DFT results

Task: estimate the r2SCAN result for Zr6Os7Ga16 (space group Fm-3m, cubic).
Answer: CIELAB lightness L* 80, color coordinate a* -4, CIELAB yellow-blue coordinate b* 12 and CIELAB chroma 13

Task: estimate the r²SCAN+rVV10 result for TiC5H5Cl3 (space group P21/m).
Answer: mean atomic volume 13.9 Å³/atom
Experimentally, it has a volume of 14.71 Å³/atom (296 K, diffraction).

Q: What does r2SCAN give for Na4Ag2BiAs (space group Amm2, orthorhombic)?
A: The mean atomic volume is 25.1 Å³/atom.

Q: What does HSE06 give for Tl2SiS3 (space group P-1, triclinic)?
A: The calculated band gap is 2.64 eV.
When it is measured, the band gap is 2.6 eV.

Q: What does r2SCAN give for Ni5Cu2Sb (space group I4/mmm, tetragonal)?
A: The real permittivity ε′ at 633 nm is -10 and the imaginary part of the dielectric function at 633 nm is 20.

Task: estimate the r2SCAN result for LaOs4Sb12 (space group Im-3, cubic).
Answer: C11 226 GPa, C12 52.7 GPa and C44 49.8 GPa

Task: estimate the r2SCAN result for vanthoffite (Na6Mg(SO4)4).
Answer: closest S–O contact distance 1.47 angstrom, closest Mg–O contact distance 2.07 angstrom and closest Na–O contact distance 2.30 angstrom

Task: estimate the r2SCAN result for WMoSi4 (space group P4/mmm, tetragonal).
Answer: shortest Si–Si bond length 2.57 angstrom, closest Mo–Si contact distance 2.61 angstrom and closest W–Si contact distance 2.61 angstrom

Task: estimate the r²SCAN+rVV10 result for InTe (space group P-6m2).
Answer: electron effective mass m* 0.28 mₑ
In the lab, InTe (tetragonal, I4/mcm) shows an electron mass of 0.09 m_e.

Q: What does GW (G0W0 from r²SCAN) give for BaBOF3 (space group P21/c, monoclinic)?
A: The calculated band gap is 11.09 eV.

Task: estimate the r2SCAN result for La6CuAg5 (space group Cmmm, orthorhombic).
Answer: Vzz(Cu) -0.40 ×10²¹ V/m², Cu quadrupolar asymmetry parameter ηQ 0.23, Cu quadrupolar coupling constant CQ (absolute value) 2.13 MHz and highest zero-field quadrupole resonance frequency of the Cu nuclei 1.08 MHz

Task: estimate the r2SCAN result for Cu4Au3Al2 (space group P-1).
Answer: average QTAIM atomic volume of Cu 12.5 Å3, average QTAIM atomic volume of Au 21.0 Å3 and average QTAIM atomic volume of Al 7.0 Å3

Q: What does HSE06 give for CsPbBr2Cl (space group Cmcm)?
A: The calculated direct band gap is 3.93 eV, the calculated Eg (with SOC) is 3.06 eV and the calculated lowest direct bandgap including spin-orbit interaction is 3.15 eV.
As measured, CsPbBr2Cl (alloy, Pnma) has a band gap of 2.59 eV. As measured, CsPbBr2Cl (phase not stated) has a band gap of 2.57 eV (polycrystal).

Task: estimate the r2SCAN result for FeSn2 (space group I4/mcm).
Answer: calculated band gap 0.00 eV

Task: estimate the r2SCAN result for Ba3Pd4Si4 (space group Immm).
Answer: G 28.0 GPa, E 74.6 GPa, ν 0.33, ρ 6.28 g/cm³, bulk modulus of elasticity 74.4 GPa and universal anisotropy 0.02

Task: estimate the r2SCAN result for Ag6InSb (space group Pmm2, orthorhombic).
Answer: N(EF) 0.27 per eV per atom

Task: estimate the r2SCAN result for Sr2RhAg (space group P4/mmm).
Answer: CIELAB lightness L* 83, color coordinate a* -2, CIELAB yellow-blue coordinate b* 3 and CIELAB chroma 4

Task: estimate the r2SCAN result for Sc2MoO6 (space group P42/mnm, tetragonal).
Answer: G 89.3 GPa, E 233 GPa, ν 0.30, ρ 4.45 g/cm³, bulk modulus of elasticity 194 GPa and universal anisotropy 1.7

Task: estimate the r²SCAN+rVV10 result for Cs4VTe4 (space group P42/nmc).
Answer: formation energy -1.05 eV per atom

Task: estimate the r2SCAN result for CaCoCuGe2 (space group I-4m2, tetragonal).
Answer: number of electrons in occupied 3d states per Co atom 7.9, EF-referenced center of mass of the occupied Co 3d partial DOS -2.22 eV, number of electrons in occupied 3d states per Cu atom 9.7, EF-referenced center of mass of the occupied Cu 3d partial DOS -3.64 eV, number of electrons in occupied 4s states per Ge atom 1.5 and EF-referenced center of mass of the occupied Ge 4s partial DOS -9.05 eV

Task: estimate the r2SCAN result for AgVF6 (space group R-3).
Answer: mean atomic volume 13.9 Å³/atom

Q: What does r²SCAN+U give for Ba6Mn5O16 (space group Cmce, orthorhombic)?
A: The energy above the hull (EAH) is 0.0 meV/atom and the ρ is 5.96 g/cm³.

Task: estimate the r²SCAN+rVV10 result for RbAu4TlP2 (space group I-4, tetragonal).
Answer: calculated band gap 1.02 eV

Q: What does r2SCAN give for Ni6Pt5Ge (space group Immm, orthorhombic)?
A: The mean atomic volume is 13.0 Å³/atom.

Q: What does r2SCAN give for Sr2Ru2Ge2C (space group C2/m, monoclinic)?
A: The number of electrons in occupied 2p states per C atom is 3.1 and the EF-referenced center of mass of the occupied C 2p partial DOS is -4.01 eV.

Task: estimate the r2SCAN result for Zr4AlPN2 (space group P-6m2, hexagonal).
Answer: avg. Im ε_inter for λ from 800 to 2500 nm 36

Task: estimate the r2SCAN result for Ca2Pb (space group Pnma, orthorhombic).
Answer: number of electrons in occupied 6s states per Pb atom 1.8, DOS-weighted average of E − E_VBM over occupied Pb 6s states -8.44 eV, number of electrons in occupied 6p states per Pb atom 4.5 and DOS-weighted average of E − E_VBM over occupied Pb 6p states -1.51 eV

Task: estimate the r²SCAN+rVV10 result for Rb4P2Se9 (space group C2/c, monoclinic).
Answer: average QTAIM atomic volume of Rb 29.2 Å3, average QTAIM atomic volume of P 15.2 Å3 and average QTAIM atomic volume of Se 36.8 Å3

Q: What does r2SCAN give for CaAu4Sb (space group F-43m, cubic)?
A: The N(EF) is 0.40 per eV per atom.

Task: estimate the r2SCAN result for YMgZn (space group Pnma).
Answer: K0 58 GPa

Q: What does r²SCAN+rVV10 give for BaYAgTe3 (space group Cmcm)?
A: The Vzz(Ag) is 1.46 ×10²¹ V/m², the Ag quadrupolar asymmetry parameter ηQ is 0.78, the Vzz(Ba) is -2.23 ×10²¹ V/m², the Ba quadrupolar asymmetry parameter ηQ is 0.02, the Ba quadrupolar coupling constant CQ (absolute value) is 12.7 MHz and the highest zero-field quadrupole resonance frequency of the Ba nuclei is 6.35 MHz.

Q: What does r2SCAN give for Na2HgS2 (space group Pbca, orthorhombic)?
A: The closest Hg–S contact distance is 2.33 angstrom and the closest Na–S contact distance is 2.73 angstrom.